Calculated properties

BiZn2VO6 (No. 2) was studied in HSE06, where its theoretical E_g (direct) equals 4.07 eV and its theoretical fundamental gap including spin–orbit effects equals 3.98 eV. Experimentally, it has a band gap of 2.4 eV (powder, diffuse reflectance).
Ag2HfBr6 (No. 148) was studied in r²SCAN+D4, where its bulk elastic modulus equals 16 GPa.
Within r²SCAN+rVV10, 6R-CaGe2 (R-3m) is found to have a ρ of 4.44 g/cc, an energy relative to competing phases of -44 meV/atom, an E_coh per atom of 4.02 eV/atom and a D(E_F) of 0.11 per eV per atom.
Y31RhAg32 (Im-3m) was studied in LDA, where its bulk elastic modulus equals 84 GPa.
Within r²SCAN, Ba24PoTe15O72 (No. 156) is found to have a magnetic moment of 0.00 μB/atom.
Within HSE06, AlSn16(BF4)7F28 (Cm) is found to have a theoretical fundamental gap including spin–orbit effects of 5.10 eV.
BeCdSi2As4 (No. 82) was studied in r²SCANh, where its formation energy equals -0.22 eV/atom.
Within r²SCAN+rVV10, ScCuIn2 (Cmcm) is found to have a magnetic moment of 0.00 μB/atom.
Within derived from a search for surface states (r²SCAN+rVV10), AgCu3Al4Te8 (No. 1) (remark: may differ on a face or cut of like energy) is found to have a surface band gap as a percentage of the bulk gap at the semi-local level of 92 %.
barium zirconate (No. 194) was studied in r²SCAN, where its magnetic moment equals 0.00 μB/atom.
Ca8In15SbO32 (No. 166) (spin polarization neglected) was studied in r²SCANh, where its formation energy equals -2.20 eV/atom.
Within r²SCAN+rVV10, Mg2Zn2Te3Se (No. 5) is found to have a bulk elastic modulus of 48 GPa.
Within PBEsol, the Ti3SiN2(10-11) surface (No. 194) is found to have a surface energy γ of 2.03 J/m2.
BaV2N4 (No. 162) was studied in r²SCAN, where its average volume per atom equals 15.7 A^3/atom.
NaAlH4 (I41/a) was studied in r²SCAN, where its self-trapped hole (STH) level above E_v equals 4.24 eV and its E_ST (hole) equals 1.284 eV.
NaBaAlH6 (No. 14) was studied in r²SCAN, where its magnetic moment equals 0.00 μB/atom.
Within r²SCAN+rVV10, the (201) surface of Y4InTe3 (Cmmm) is found to have a work function Φ of 3.45 eV.
Within r²SCAN, the ZrCuSiP(113) surface (No. 129) is found to have a work function Φ of 4.53 eV.
Within HSE06, HgGeS (No. 11) is found to have a theoretical electronic band gap of 1.14 eV.
Within r²SCAN, the Ti13Pb3(011) surface (No. 25) is found to have a surface energy γ of 1.44 J/m2.
CoNi8 (No. 139) was studied in r²SCAN+rVV10, where its average volume per atom equals 10.4 A^3/atom.
Within RPBE, the Fe8Al(2-1-13) surface (No. 148) (slab: large) is found to have a DFT-RPBE adsorption energy E_ads of O of -0.727 eV.
NiOsO4 (No. 65) was studied in r²SCAN, where its shear elastic modulus equals 98 GPa and its E-modulus equals 252 GPa.
TiSn7O16 (No. 71) was studied in r²SCAN, where its average volume per atom equals 11.9 A^3/atom.